Simulation summary

Q: What does vdW-DF2 give for Sn₃Sc₅ (P6₃/mcm, hexagonal)?
A: The formation energy is -0.51 eV per atom.

Task: estimate the RPA result for scheelite-type MoBaO₄ (I4₁/a, tetragonal) (on the r2SCAN structure).
Answer: formation energy -2.65 eV per atom
When it is measured, the formation enthalpy is -1547 kJ/mol (powder, 298.15 K, solution calorimetry).

Task: estimate the r²SCAN result for AlB2-type ScB2 (P6/mmm).
Answer: cohesive energy 6.36 eV per atom

Q: What does G0W0@r2SCAN, plus r2SCAN's shift by spin-orbit coupling give for Ba₄Ge₃S₉Cl₂ (P6₃, hexagonal) (on the r2SCAN+rVV10 structure)?
A: The calculated least direct gap is 4.51 eV.
In the lab, it shows a band gap of 2.91 eV (hexagonal).

Q: What does LDA give for L12 IrMn₃?
A: The spin moment of Mn is 1.73 μB.
Measurements on it find an ordered moment of 2.6 μB (L12 (AuCu3 type), for Mn).

Task: estimate the rVV10 result for tetragonal Zn₃P₂.
Answer: lattice constant a 8.174 Å and lattice constant c 11.543 Å
Experiment gives it a = 8.1, c = 11.45 Å (tetragonal).

Q: What does r2SCANh give for Al₂Gd (Fd3̄m, cubic)?
A: The volume is 20.5 Å³ per atom.

Q: What does HSEsol give for rock-salt EuSe?
A: The electronic permittivity is 6.74.
When it is measured, the electronic permittivity is 5.3 (cubic).

Q: What does AM05 give for Li2In2SiS6 (Cc)?
A: The volume is 22.3 Å³ per atom.
Experiment gives it a volume of 21.87 Å³/atom (296 K, diffraction).

Task: estimate the HSE06 result for MnCu₆La₄S₁₀ (P1̄, triclinic).
Answer: lattice constant a 6.645 Å, lattice constant b 7.309 Å, lattice constant c 8.803 Å, cell angle α 83.51 degrees, cell angle β 74.54 degrees and cell angle γ 89.93 degrees

Q: What does SCAN give for CsCl-type TlBr?
A: The calculated band gap is 2.26 eV.
In experiments on TlBr (Pm-3m), the band gap is 2.66 eV (indirect).

Q: What does r2SCAN0 give for Be2(BO3)(OH) (Pbca)?
A: The calculated least direct gap is 8.91 eV.

Task: estimate the optB86b-vdW result for alpha-MnAs (P6₃/mmc, hexagonal).
Answer: volume 15.4 Å³ per atom
As measured, MnAs (Pnma) has a volume of 16.73 Å³/atom (diffraction).

Q: What does vdW-DF3-opt2 give for PtGd (Pnma, orthorhombic)?
A: The volume is 22.4 Å³ per atom.
As measured, it has a volume of 22.25 Å³/atom (diffraction).

Q: What does MS2 give for elpasolite BiAgCs₂Cl₆?
A: The formation energy is -1.43 eV per atom.

Task: estimate the rVV10 result for TlGaTe2 (I4/mcm).
Answer: lattice constant a 8.606 Å and lattice constant c 6.977 Å
In experiments on it, a = 8.43, c = 6.858 Å (TlSe type, 298 K, X-ray powder diffraction).

Q: What does RPBE give for Ag8GeS6 (Pna21) (remark: it relaxed far from the starting structure)?
A: The volume is 22.3 Å³ per atom.
In the lab, it shows a volume of 19.99 Å³/atom (diffraction).

Q: What does LDA give for B2 GaRu (Pm3̄m, cubic)?
A: The spin moment of Ru is 0.00 μB.

Q: What does optB86b-vdW give for rock-salt EuTe (Fm3̄m, cubic)?
A: The TO phonon at Γ is 120 cm⁻¹.
Experimentally, it has a zone-centre TO phonon of 111.7 cm⁻¹ (2 K, IR measurements).

Q: What does r²SCAN give for NaBaP3O9 (P212121)?
A: The formation energy is -2.63 eV per atom.

Task: estimate the r2SCAN+D4 result for zircon-type VCeO₄.
Answer: volume 14.6 Å³ per atom
In experiments on it, the volume is 14.73 Å³/atom (diffraction).

Q: What does revPBE+D3 give for PdGa (P213)?
A: The volume is 14.4 Å³ per atom.
In the lab, it shows a volume of 14.68 Å³/atom (295 K, diffraction).

Task: estimate the optB86b-vdW result for galena (PbS).
Answer: volume 26.4 Å³ per atom
In the lab, it shows a volume of 25.98 Å³/atom (200 K, diffraction).

Task: estimate the rev-vdW-DF2 result for BaV₂O₆·H₂O (P2₁2₁2₁, orthorhombic).
Answer: volume 13.6 Å³ per atom

Q: What does LDA give for BiCuOSe (P4/nmm)?
A: The formation energy is -0.78 eV per atom.

Task: estimate the LDA result for Heusler AlVMn₂.
Answer: spin moment of Mn 1.14 μB and spin moment of V 0.44 μB
Experiment gives it an ordered moment of 1.5 μB (L21, for Mn, 298 K, neutron powder diffraction) and an ordered moment of 0.9 μB (for V, by neutron diffraction).

Task: estimate the r2SCAN0 result for half-Heusler BiPdGd.
Answer: calculated least direct gap 1.24 eV
Experimentally, it has a band gap of 0.07 eV (polycrystal, thermal activation of resistivity above room temperature).

Q: What does r2SCAN+D4 give for α-Li2IrO3 (C2/m) (remark: without LO-TO splitting)?
A: The highest zone-center phonon is 631 cm⁻¹.
Experimentally, Li2IrO3 (C2/m) has a highest zone-centre phonon of 640 cm⁻¹ (powder, micro-Raman).

Task: estimate the BLYP result for Sn₂Rh (I4/mcm, tetragonal).
Answer: lattice constant a 6.630 Å and lattice constant c 5.940 Å
In experiments on it, a = 6.398, c = 5.643 Å (CuAl2 type (C16), high-temperature modification, X-ray diffraction).

Task: estimate the RPBE result for RbTi2(PO4)3 (R-3c).
Answer: lattice constant a 8.516 Å and lattice constant c 23.994 Å
When it is measured, a = 8.35, c = 23.43 Å (rhombohedral).

Task: estimate the revTPSS result for zincochromite (Cr₂ZnO₄).
Answer: calculated least direct gap 1.96 eV

Q: What does HSE06+D3 give for C15 Co₂Ta (Fd3̄m, cubic)?
A: The formation energy is -0.01 eV per atom.